Calculated properties

Q: What does PBEsol give for monoclinic GaTaN$_{2}$O (space group C2/m) (remark: doubtful)?
A: The electron effective mass m* is 0.51 m₀.

Q: What does PBEsol give for tetragonal HfRuPdSi$_{2}$ (space group I$\bar{4}$m2) (at the lattice parameters of HfRuNiSi$_{2}$)?
A: The ρλ figure of merit for c-axis transport is 8.026 10⁻¹⁶ Ω m².

Q: What does LDA give for Li4TiO4 (space group Cmcm) (+6.75% shear strain between [001] and [010]) (remark: doubtful)?
A: The hole effective mass m$_{h}$* harmonically averaged over directions is 2.401 m₀.

Q: What does PBE give for CdSnO3 (space group C2/m)?
A: The minimum distance from Sn to any other atom is 1.983 angstrom.

Task: estimate the LDA result for tetragonal ZrO$_{2}$ (space group P4$_{2}$/nmc).
Answer: volume per atom 10.9 Å³ per atom
In experiments on it, the volume is 11.16 Å³/atom (diffraction).

Task: estimate the PBE result for monoclinic Nb$_{3}$WO$_{8}$ (space group P2/m) (remark: doubtful: it includes the strain energy of another functional's geometry).
Answer: E$_{form}$ -2.35 eV per atom

Task: estimate the PBE+U result for Ni3Sb2O7 (space group Cmc21).
Answer: E$_{form}$ -1.37 eV per atom

Task: estimate the PBE+U result for orthorhombic CoZnCrO$_{4}$ (space group Imma).
Answer: unit-cell edge length a 5.863 angstrom, b lattice parameter 5.899 angstrom and lattice constant c 8.315 angstrom

Task: estimate the PBE+D3 result for Si3C5 (space group P-43m) (-1.5% biaxial strain in the (001) plane).
Answer: energy relative to the unstrained structure 6.980 meV per atom and average in-plane normal stress (+ tensile, − compressive) -8.312 GPa

Q: What does PBE give for cubic TaRu$_{2}$Ag (space group Fm$\bar{3}$m) (remark: without LO-TO splitting)?
A: The ω$_{max}$(Γ) is 202 1/cm.

Q: What does MACE-MPA-0 (machine-learned potential) give for trigonal Ga$_{6}$N$_{5}$As (space group P3m1)?
A: The lowest zone-centre optic mode frequency (negative when imaginary) is 44.68 1/cm.

Q: What does LDA give for orthorhombic Sn$_{5}$GePb$_{4}$ (space group Imm2)?
A: The volume per atom is 34.6 Å³ per atom.